Computed values

Crystal  Space group  System  measured  Theory  Remark  Calculated band-gap energy [eV]
SnSi3  P-3m1  on the lattice of GeSi3  -  SCAN  -  0.00
Na3Ag2F4Br  Cm  -  -  DFT-HSE06  -  3.32
wurtzite BeO  P6_3mc  -  band gap = 10.5 eV (wurtzite, approximate value)  GW (G₀W₀@HSE06)  -  11.04
monoclinic ZrSe3  P2_1/m  under biaxial strain of +3% in the (001) plane, other dimensions fixed  unstrained ZrSe3 (P21/m): band gap = 1.1 eV (single crystal, 295 K, optical absorption)  vdW-DF-cx  -  0.68
beta-ZnMoO4  -  under uniaxial strain of -1.5% in the [001] direction  unstrained ZnMoO4 (wolframite, P2/c): band gap = 3.22 eV  LC-ωPBE  -  9.24
monoclinic Al6C3Te2S  C2  -  -  DFT-r2SCAN  -  0.00
cubic Ag3AsSe4  P-43m  under biaxial strain of -2.4% in the (111) plane, other dimensions fixed  -  HISS  doubtful  0.73
rhombohedral Ge2SeTe  R3m  under uniaxial strain of +3% in the [1-100] direction, other dimensions fixed  -  r2SCAN+rVV10  -  0.39